Calculated properties

[SevenNet-l3i5 (machine-learned potential)] La2NiO4 [I4/mmm]: volume = 13.7 Å³ per atom [experiment: volume 13.61 Å³/atom (diffraction)]
[r²SCAN] Cs2S3 [Cmc21]: volume = 35.2 Å³ per atom [experiment: volume 34.21 Å³/atom (diffraction)]
[PBE] TeMoO6 [P4/mmm]: volume = 13.9 Å³ per atom
[PBEsol] GeSiC2 [P3m1], +1% biaxial strain in the (0001) plane: volume = 11.3 Å³ per atom
[GFN1-xTB (tight binding)] diamond cubic Sn, at 6 GPa: volume = 31.6 Å³ per atom [experiment: Sn (Fd-3m) at ambient pressure: volume 34.19 Å³/atom (diffraction)]
[MACE-MPA-0 (machine-learned potential)] Te [Pm-3m]: volume = 32.6 Å³ per atom [experiment: Te (P3221): volume 33.77 Å³/atom (diffraction)]
[LDA] TiNiSi2 [P4/mmm], +0.8% uniaxial strain along [001]: volume = 12.2 Å³ per atom
[PBE] SrCaTi2O6 [I-42m], +1% uniaxial strain along [110]: volume = 11.9 Å³ per atom
[PBE+U] RbCr3NbO9 [Pmn21]: volume = 13.0 Å³ per atom
[LDA] Ti3IrSi4 [Pm], -1.5% uniaxial strain along [100]: volume = 13.7 Å³ per atom
[Stillinger-Weber (force field)] HgZn3S3Te [Cm]: volume = 23.1 Å³ per atom
[PET-OMat-S (machine-learned potential)] La3Ti2FeO9 [P4/mmm], at 16 GPa: volume = 11.3 Å³ per atom
[PBE] LaZrNO2 [Pmma]: volume = 14.6 Å³ per atom
[r²SCAN] B2 ScIr [Pm-3m]: volume = 16.7 Å³ per atom [experiment: volume 16.48 Å³/atom (diffraction)]
[PBE] Hf3W3Ga2 [R32], +1.5% biaxial strain in the (0001) plane: volume = 18.1 Å³ per atom
[PET-MAD-S 1.6 (machine-learned potential)] Ru2NiAl3 [Pmmm], +1.5% uniaxial strain along [100]: volume = 12.9 Å³ per atom